Simulation summary

[r2SCAN, corrected for spin-orbit coupling] sigma-AlTa₂ (P4₂/mnm): ΔE_f = -0.3 eV per atom; vs expt.: formation enthalpy = -34.2 kJ/mol (298 K, Knudsen effusion mass spectrometry)
[revPBE] SrGe2 (P-3m1): ΔE_f = -0.5 eV per atom
[rev-vdW-DF2] YAG (Y3Al5O12) (Ia-3d): ΔE_f = -3.5 eV per atom; vs expt.: formation enthalpy = -7177 kJ/mol (298 K, calorimetry)
[revPBE+D3] Fe₂O₄Ti (Imma) (remark: D3 may have made this false): ΔE_f = -1.8 eV per atom; vs expt.: Fe2O4Ti (ulvöspinel, Fd-3m): formation enthalpy = -1493.8 kJ/mol (298.15 K)